DFT results

BeCd5Te6 (space group P3m1, trigonal), +2.4% biaxial strain in the (11-20) plane, other dimensions held
functional: PBEsol+D3(BJ)
theoretical minimum direct energy gap: 0.504 eV

BaGe4O9 (space group P321, trigonal), +0.8% biaxial strain in the (11-20) plane
functional: HSE03
theoretical minimum direct energy gap: 4.888 eV

I2S2Zr (space group P-1, triclinic)
functional: r²SCAN+D3(BJ)
V/N: 30.9 A^3/atom

In2GaBAs4 (space group I-42m)
functional: DFT (PBEsol)
heat of formation: -0.05 eV atom⁻¹

AsInO4 (space group P2_1/c, monoclinic)
functional: r2SCAN meta-GGA
theoretical density: 6.510 g/cm³
mean nearest-neighbor separation: 1.871 angstrom
unit-cell parameter a: 5.472 angstrom
unit-cell edge length b: 4.677 angstrom
c lattice constant: 5.370 angstrom
lattice parameter β (conventional cell): 109.6 degrees

Cu2HgSe2Te2Ti (space group C2, monoclinic)
functional: DFT (PBEsol)
heat of formation: -0.31 eV atom⁻¹

BaIrO6Sc (space group P312, trigonal)
functional: BEEF-vdW
near-Fermi-level density of states (DOS, window half-width ≈ 0.2 eV): 0.572 states/eV per atom
spin polarization P close to the Fermi level: 95.10 %
largest on-site spin moment: 1.027 μ_B

Ga3Pu (space group Pm-3m, cubic)
functional: DFT (PBEsol)
near-Fermi-level density of states (DOS, window half-width ≈ 0.4 eV): 1.083 states/eV per atom
arithmetic mean of the Voigt and Reuss shear moduli: 60.79 GPa
Young's modulus E in the Hill approximation: 148.1 GPa
ω_max(Γ) of the simulation cell: 191.4 1/cm
largest on-site spin moment: 4.841 μ_B
isotropic Poisson ratio (VRH): 0.218

C2CuSc2 (space group C2/m, monoclinic)
functional: r2SCAN meta-GGA
remark: doubtful: two programs disagree under PBEsol
spectral reflectance at 589 nm: 38.77 %
real part of the complex refractive index at 589 nm: 2.750
imaginary part of the refractive index at 589 nm: 1.975

AuSnCo6In4 (space group P3m1)
functional: MACE-MPA-0 (machine-learned potential)
V/N: 16.6 A^3/atom

CdP2Sn (space group P-4m2, tetragonal)
functional: DFT (PBEsol)
C44: 39.25 GPa
isotropic Poisson ratio (VRH): 0.304
aggregate compressional wave velocity VP: 4.627 km/s
transverse acoustic velocity vT in polycrystalline form: 2.453 km/s
elastic Debye temperature θD: 278.8 K
experiment: CdP2Sn (chalcopyrite, I-42d): Debye temperature = 264 K

H4SrTi (space group R-3m, rhombohedral), at 2 GPa
functional: WC
near-Fermi-level density of states (DOS, window half-width ≈ 0.2 eV): 0.346 states/eV per atom

RhTeZn (space group F-43m, cubic), +2.4% biaxial strain in the (110) plane
functional: PET-OMAD-S (machine-learned potential)
elastic strain energy: 5.573 meV per atom
avg. in-plane stress (+ = tension): 1.860 GPa

Hf2O3 (space group C2/m), +1.5% uniaxial strain along [010]
functional: PET-OMAD-S (machine-learned potential)
elastic strain energy: 1.910 meV per atom
σ (uniaxial, tension positive): 3.154 GPa

Co2PdSe4 (space group P-1, triclinic), C2/m order
functional: HSE06 hybrid DFT
near-Fermi-level density of states (DOS, window half-width ≈ 0.4 eV): 0.299 states/eV per atom

Mn4NbTi3 (space group Pmmm, orthorhombic)
functional: HSE06 hybrid DFT
near-Fermi-level density of states (DOS, window half-width ≈ 0.4 eV): 0.895 states/eV per atom

RbAlP (space group C2/m), -0.8% uniaxial strain along [010]
functional: HSE06 hybrid DFT
theoretical band gap: 1.26 eV

ReSe4Zr (space group Cmmm, orthorhombic), on the lattice of ReTiSe4
functional: r2SCAN meta-GGA
mean nearest-neighbor separation: 2.454 angstrom
⟨dNN⟩ (Zr site, 6-fold coordination): 2.571 angstrom

Cd2GeSe4 (space group Fmm2)
functional: HSE06 hybrid DFT
theoretical band gap: 2.31 eV

Al3CuGe2In3 (space group P-62m, hexagonal)
functional: MACE-MPA-0 (machine-learned potential)
C44: 14.48 GPa
isotropic Poisson ratio (VRH): 0.430
aggregate compressional wave velocity VP: 3.413 km/s
transverse acoustic velocity vT in polycrystalline form: 1.198 km/s
elastic Debye temperature θD: 149.0 K

ClHSTi (space group R3m, rhombohedral), +0.8% biaxial strain in the (0001) plane
functional: CHGNet 0.3.0+D3(BJ) (machine-learned potential)
V/N: 14.9 A^3/atom

La2RhIn4Si2 (space group I4/mmm)
functional: r2SCAN meta-GGA
theoretical density: 6.904 g/cm³
mean nearest-neighbor separation: 2.875 angstrom
unit-cell parameter a: 4.498 angstrom
c lattice constant: 21.31 angstrom
⟨dNN⟩ (Si site, 9-fold coordination): 3.125 angstrom

B1 AsIn, at 4 GPa
functional: LAK
V/N: 22.9 A^3/atom
experiment: AsIn (F-43m) at ambient pressure: volume = 27.79 Å³/atom (diffraction)

P2Zn (space group Pna2_1, orthorhombic), at 20 GPa
functional: HSE06 hybrid DFT
V/N: 16.6 A^3/atom
experiment: P2Zn (P41212) at ambient pressure: volume = 19.99 Å³/atom (diffraction)

In7Pt4Rh2Sn (space group Pm, monoclinic), -0.8% uniaxial strain along [100]
functional: r2SCAN meta-GGA
V/N: 20.8 A^3/atom

Li5PTe (space group P4/mmm, tetragonal)
functional: DFT-LDA
incompressibility: 38 GPa

La4CuAg5 (space group Amm2)
functional: r2SCAN meta-GGA
incompressibility: 52 GPa

AsNb3P3Ta (space group Cm, monoclinic)
functional: PET-MAD-S 1.6 (machine-learned potential)
remark: without LO-TO splitting
highest Γ-point phonon frequency: 378 1/cm

C12H12Cl4AuN2 (space group P-1, triclinic)
functional: r2SCAN meta-GGA
remark: doubtful: it includes the strain energy of another functional's geometry
heat of formation: -0.20 eV atom⁻¹

Pb5Se7Sn2 (space group Immm, orthorhombic)
functional: DFT-LDA
remark: doubtful: it includes the strain energy of another functional's geometry
heat of formation: -0.55 eV atom⁻¹

FHLa2S2 (space group P-6m2, hexagonal), on the lattice of La2Se2HF
functional: rSCAN
CBM effective mass: 0.57 m₀

CoGeMn (space group Pnma, orthorhombic)
functional: SevenNet-l3i5 (machine-learned potential)
heat of formation: -0.24 eV atom⁻¹